First-principles data

IrCo7Ni2 (C2/m, No. 12), (110) surface plane, 9.8 Å thick layer by HISS => magnetic moment 1.65 μB/atom
Sr2Au (Pnnm, No. 58), (001) surface plane, 9.0 Å thick layer by MS-PBEl (remark: doubtful: it includes the strain energy of another functional's geometry) => surface energy per unit area 0.50 J/m²
MgLaAgSi2 (I-4m2), (100) surface, 6.4 Å film by HSE => calculated bandgap 0.00 eV
cubic BAs (F-43m), (110) surface, 11.8 Å film by HSE06@PBE => calculated smallest valence-to-conduction band gap at the same k-point 2.070 eV [measured: bulk BAs (zinc blende, F-43m): smallest direct gap = 4.12 eV (300 K, spectroscopic ellipsometry)]